At the GGA-PBEsol level, thortveitite-type Cd2As2O7 in C2/m (-3.6% uniaxial strain along [001]) shows a longest Cd–X distance (X = first-shell neighbor) of 2.342 Å and an average Poisson strain of 1.489 %.
At the GGA-PBE level, orthorhombic SrRuO₃ in No. 63 (remark: doubtful: it includes the strain energy of another functional's geometry) shows a total energy with respect to the I4/mcm structure of 27.07 meV/atom.
At the GGA-PBE level, rhombohedral Pb₂LaIrO₆ in No. 148 shows a formation enthalpy of -1.55 eV per atom.
At the DFT-LDA level, cubic In₂Cu in No. 225 (P = 20 GPa, initial space group I4/mmm) (remark: doubtful: it includes the strain energy of another functional's geometry) shows a ΔH relative to Fm3̄m of -0.01 meV/atom.
At the PBE+D3(BJ) level, rhombohedral ScCl₃ in No. 148 (biaxial ε_∥ = +3%, (0001) plane) shows an orientationally averaged effective hole mass (harmonic average) of 1.405 m_e, an E_strain of 7.971 meV/atom and a mean in-plane stress (negative in compression) of 1.580 GPa.
At the SevenNet-0 (machine-learned potential) level, rhombohedral Fe₂Pt₃ in No. 166 (biaxial ε_∥ = -1%, (0001) plane) shows a mean atomic volume of 13.5 Å3/atom.
According to PBE+D3(BJ), KYF2I2 in R3m has a theoretical density of 4.278 g/cm³, a mean distance to the closest neighbouring atom of 2.636 Å, a cell parameter a of 4.194 Å, a cell length c of 32.09 Å and a ⟨d⟩ from the K site to its 6 NNs of 3.087 Å.
At the GGA-PBEsol level, tetragonal YSc₂InN₄ in No. 139 shows a cell parameter a of 4.637 Å, a cell length c of 9.201 Å, a theoretical density of 5.869 g/cm³ and a mean distance to the closest neighbouring atom of 2.300 Å.
At the GGA-PBEsol level, TaSi2CGe2 in P3m1 (at 3 GPa) (remark: doubtful: the cells may differ in a second way, such as a distortion that only some of them made, so their differences needn't come from the stated change) shows a mean atomic volume of 15.0 Å3/atom.
According to GGA-PBEsol, Cd2SeTe in R3m has a polycrystalline shear wave velocity of 1.603 km/s and a Debye temperature from elastic wave velocities of 171.2 K.
According to PBEsol+U, orthorhombic Sr₂CuO₃ in No. 71 (uniaxial strain ε = +0.75% along [010]) has a DOS near E_F (about ±0.2 eV) of 0.120 states/eV per atom.
According to r²SCAN0, tetragonal CaH₂ in No. 129 (at 16 GPa) has a calculated electronic band gap of 4.80 eV.
At the LDA (VWN) level, monoclinic HfPtS₄ in No. 10 shows a calculated electronic band gap of 0.54 eV.
At the DFT-LDA level, delta1-MoN shows a wavenumber of the lowest-lying optical phonon at the Brillouin zone centre (negative if imaginary) of 515.1 cm⁻¹.
According to SevenNet-0 (machine-learned potential), orthorhombic YMoPt₂ in No. 38 (remark: doubtful: it relaxed to a cell whose proportions differ from the given one's by over 8%) has a formation enthalpy of -0.61 eV per atom.
At the GGA-PBE level, monoclinic HfO2 in P21/c shows a m_e* of 1.43 m_e.
According to r²SCAN, monoclinic ordered Zr₀.₂Ti₀.₈N in No. 12 (uniaxial strain ε = -2% along [010]) has a DOS near E_F (about ±0.2 eV) of 0.388 states/eV per atom.
According to r²SCAN, NaPO3 in R-3c (-1.5% biaxial strain in the (0001) plane) has a mean atomic volume of 13.0 Å3/atom. Experimentally, unstrained NaPO3 (P21/c) has a volume of 13.00 Å³/atom (diffraction).
At the GGA-PBEsol level, cubic Sr₂NiMoO₆ (+3% shear deformation between [001] and [110]) (remark: doubtful) shows a largest local spin magnetic moment μ_spin of 1.553 Bohr magnetons and an E_strain of 2.621 meV/atom. Measurements on Sr2NiMoO6 (I4/m) find an ordered moment of 1.88 μB (for Ni, at 20 K, by neutron diffraction, on a powder).
According to HSE, hexagonal ScGaO₃ in No. 194 has a calculated electronic band gap of 4.72 eV.
At the r²SCAN level, LuAgNb4O12 in P-1 (remark: doubtful: it includes the strain energy of another functional's geometry) shows a formation enthalpy of -2.75 eV per atom.
At the GGA-PBE level, hexagonal CaTe in No. 194 shows a mean atomic volume of 40.6 Å3/atom. Measurements on CaTe (Fm-3m) find a volume of 31.93 Å³/atom (diffraction).
According to r²SCAN, cubic TaCd₃ in No. 221 (biaxial ε_∥ = +0.5%, (001) plane) has a mean atomic volume of 19.5 Å3/atom.
According to DFT-LDA, cubic MnCr₂O₄ in No. 227 has a largest local spin magnetic moment μ_spin of 4.136 Bohr magnetons.